DFT results

Ga2B2N3Sb in P3m1; HSE; density of states within about 0.2 eV of the Fermi energy 0.142 states/eV per atom
MgPd2Ag in Fm-3m; r²SCAN; bulk modulus B_0 123 GPa
Ge9Sn in I-4, +0.8% biaxial strain in the (001) plane; HSE (remark: doubtful); calculated E_g^dir 0.387 eV [measured: Ge0.9Sn0.1 (alloy, Fd-3m): smallest direct gap = 0.53 eV (film, 59 nm, 82 K, photovoltage spectroscopy)]
GaAl3BAs5 in R3m, No. 160, R3m-type order, 21% pairs of dissimilar atoms; PET-MAD-S 1.6+D3(BJ) (machine-learned potential); transverse sound velocity v_t of the polycrystalline aggregate 3.311 km/s; elastic-constant Debye temperature T_D 398.2 K
L12 VRh3, -0.8% equibiaxial strain in (001); GGA-PBEsol; cell volume per atom 13.1 Å³/atom [measured: unstrained VRh3 (Pm-3m): volume = 13.66 Å³/atom (diffraction)]
L12 MnPt3 in Pm-3m, No. 221; WC; E_f -0.30 eV/atom
InMnVF6 in P312, -3.6% uniaxial strain along [11-20]; MACE-MPA-0 (machine-learned potential); elastic strain energy 2.927 meV atom⁻¹; uniaxial stress (+ tensile, − compressive) -1.357 GPa
CoRh3Sb4P4 in P1, on the lattice of CoRh3As4P4; r²SCAN; electron effective mass 0.78 mₑ
VFe2Pd6 in Fmmm, No. 69; PET-OMat-S (machine-learned potential); cell volume per atom 14.4 Å³/atom
Co6Cu3AlIn2 in C2/m, No. 12; PET-OMat-S (machine-learned potential); bulk modulus B_0 136 GPa
Pt5PbGe in P4/mmm; HISS; calculated VBM–CBM gap 0.00 eV
Zr2V2B3 in C2/m, No. 12, +1% equibiaxial strain in (010); r²SCAN; maximum distance from V to its first-shell neighbors 2.120 angstrom; perpendicular strain ε_⊥ along the (010) normal -0.615 %
Ba2UMnS6 in Fm-3m, No. 225; HSE; maximum atom-resolved spin moment 4.218 μB
TiCoPtAl in F-43m, No. 216, +2.4% axial strain in the [001] direction; PET-OMat-S (machine-learned potential); elastic strain energy 2.007 meV atom⁻¹; uniaxial stress (+ tensile, − compressive) 1.398 GPa
Co4Al3Ge in Pmmm, No. 47, -3% axial strain in the [001] direction; WC; cell volume per atom 11.3 Å³/atom
ScGeTaO6 in P42nm; SevenNet-0 (machine-learned potential); Voigt–Reuss–Hill shear modulus 95.37 GPa; Hill Young's modulus E_H 245.8 GPa; elastic stiffness coefficient c11 255.2 GPa; elastic stiffness coefficient c12 155.7 GPa; elastic stiffness coefficient c13 135.5 GPa; elastic stiffness coefficient c33 402.5 GPa